{"formula": "NaDyPd6O8", "sg": "Pm-3", "xc": "DFT-PBEsol", "atomic volume [Å3/atom]": 12}
{"formula": "Y2HfGeO7", "sg": "Cm", "case": "at 7.5 GPa", "xc": "r²SCAN+rVV10", "me* [m₀]": 0.60}
{"formula": "trigonal HfZr3Ru2N6", "sg": "P-3m1", "xc": "DFT-PBE", "atomic volume [Å3/atom]": 12}
{"formula": "W3Mo5", "sg": "C2", "xc": "PET-OMAD-S (machine-learned potential)", "K0 [GPa]": 273}
{"formula": "monoclinic HfO2", "sg": "P21/c", "case": "+0.8% uniaxial strain along [010]", "xc": "DFT-PBE", "atomic volume [Å3/atom]": 12, "experiment": "unstrained HfO2 (P21/c): volume = 11.53 Å³/atom (diffraction)"}
{"formula": "MoSSe", "sg": "P-6m2", "case": "at 3 GPa", "xc": "GFN1-xTB (tight binding)", "remark": "doubtful: it relaxed to a cell whose proportions differ from the given one's by over 8%", "atomic volume [Å3/atom]": 18}
{"formula": "rhombohedral RuNiGe4", "sg": "R-3m", "case": "+1% biaxial strain parallel to (11-20)", "xc": "DFT-PBEsol", "atomic volume [Å3/atom]": 16}
{"formula": "monoclinic InGa2P3", "sg": "Cm", "case": "ε = +2.25% along [100], all other strain components zero", "xc": "DFT-PBEsol", "hole conductivity effective mass (directional harmonic mean) [m₀]": 0.211, "strain energy [meV/atom]": 4.519, "applied uniaxial stress (σ > 0 for tension) [GPa]": 3.047}
{"formula": "Zn2ZrTiO6", "sg": "C2/m", "case": "+1% biaxial strain in the (001) plane", "xc": "PET-OMat-S (machine-learned potential)", "strain energy [meV/atom]": 1.648, "mean in-plane stress σ∥ (positive = tensile) [GPa]": 2.074}
{"formula": "monoclinic CoPd2Ni3", "sg": "C2", "case": "uniaxially strained by -2% along [001]", "xc": "DFT-PBEsol", "net magnetization [μ_B/atom]": 0.7}
{"formula": "monoclinic CdIn2Se2Te2", "sg": "C2", "xc": "DFT-PBE", "a-axis length [Å]": 8.694, "lattice constant b [Å]": 12.15, "lattice parameter c [Å]": 6.222, "calculated density [g cm⁻³]": 5.277, "mean distance to the closest neighbouring atom [Å]": 2.715}
{"formula": "orthorhombic AlNbO4", "sg": "Cmmm", "case": "+1.6% biaxial strain parallel to (010)", "xc": "MACE-MPA-0 (machine-learned potential)", "strain energy [meV/atom]": 7.895, "mean in-plane stress σ∥ (positive = tensile) [GPa]": 7.222}